| Crystal | Symmetry | Case | Functional | Remark | ω_max(Γ) [cm-1] | expt. |
|---|---|---|---|---|---|---|
| Au2NiSn | #123 | - | HSE12s | without LO-TO splitting | 177 | - |
| AsBN4Si | #146 | - | PET-OMat-S (machine-learned potential) | without LO-TO splitting | 1251 | - |
| In2Pu | #227 | - | MACE-MPA-0 (machine-learned potential) | without LO-TO splitting | 210 | - |
| Cd2SeTe | P-4m2 | +1% uniaxial strain along [100] | DFT-r2SCAN | without LO-TO splitting | 165 | - |
| C12H4I4Te2S4 | #2 | - | rVV10 | without LO-TO splitting | 3131 | - |
| β′-AgMg | - | - | DFT-PBEsol | without LO-TO splitting | 210 | - |
| C9H10As2 | #4 | - | rVV10 | without LO-TO splitting | 3112 | - |
| WY2 | #139 | under 2 GPa | DFT-r2SCAN | without LO-TO splitting | 183 | - |
| Ba4Zr3O10 | I4/mmm | - | rigid-ion Morse (force field) | without LO-TO splitting | 827 | - |
| BiGd4S4Sb | #123 | - | MACE-MPA-0 (machine-learned potential) | without LO-TO splitting | 306 | - |
| Hf4Co | Ibam | - | MACE-MPA-0 (machine-learned potential) | without LO-TO splitting | 188 | - |
| TiMnFeGa | P-43m | - | MACE-MPA-0 (machine-learned potential) | without LO-TO splitting | 273 | - |
| Ta3Ti2W3 | #71 | - | MACE-MPA-0 (machine-learned potential) | without LO-TO splitting | 221 | - |
| CsH | Pm-3m | +1% biaxial strain in the (111) plane | DFT-PBEsol | without LO-TO splitting | 382 | - |
| Ca4MgS6Sr | #12 | - | SevenNet-0+D3(BJ) (machine-learned potential) | without LO-TO splitting | 282 | - |
| Cd2S3Se2Zn3 | #166 | - | MACE-MPA-0 (machine-learned potential) | without LO-TO splitting | 255 | - |
| Cu5Rh | #10 | - | DFT-r2SCAN | without LO-TO splitting | 274 | - |
| C2H7ClN4O5 | #14 | - | r2SCAN+D3(BJ) | without LO-TO splitting | 3647 | - |
| CdSe2Zn | #156 | -3.6% biaxial (0001) strain at constant perpendicular cell length | PET-OMat-S+D3(BJ) (machine-learned potential) | without LO-TO splitting | 235 | - |
| Au3Ti | #59 | - | MACE-MPA-0 (machine-learned potential) | without LO-TO splitting | 187 | - |
| CsFeI3 | #194 | FM | DFT-PBEsol | without LO-TO splitting | 148 | - |
| AlCu14Mn | #123 | - | DFT-PBEsol | without LO-TO splitting | 309 | - |
| AgVS2 | P63/mmc | - | MACE-MPA-0 (machine-learned potential) | without LO-TO splitting | 379 | - |
| TaZnIn2 | P4/mmm | - | MACE-MPA-0 (machine-learned potential) | without LO-TO splitting | 181 | - |
| O3ScV | #194 | - | MACE-MPA-0 (machine-learned potential) | without LO-TO splitting | 595 | - |
| wurtzite ClLi | - | - | DFT (LDA) | without LO-TO splitting | 392 | ClLi (Fm-3m): highest zone-centre phonon = 201 cm⁻¹ (film, far-infrared transmission) |
| Cu3Mo2 | #129 | - | PET-OMat-S (machine-learned potential) | without LO-TO splitting | 250 | - |
| AuMn3V2 | #194 | - | DFT-PBEsol | without LO-TO splitting | 382 | - |
| HfGeO4 | I41/amd | - | DFT-PBEsol | without LO-TO splitting | 892 | - |
| CuNi6Pt | #123 | - | MACE-MPA-0 (machine-learned potential) | without LO-TO splitting | 247 | - |
| Ba4I2PtSe | #10 | - | MACE-MPA-0 (machine-learned potential) | without LO-TO splitting | 118 | - |
| CF3I3Si | #12 | - | SevenNet-l3i5+D3(BJ) (machine-learned potential) | doubtful: it relaxed to a cell whose proportions differ from the given one's by over 8%; without LO-TO splitting | 1072 | - |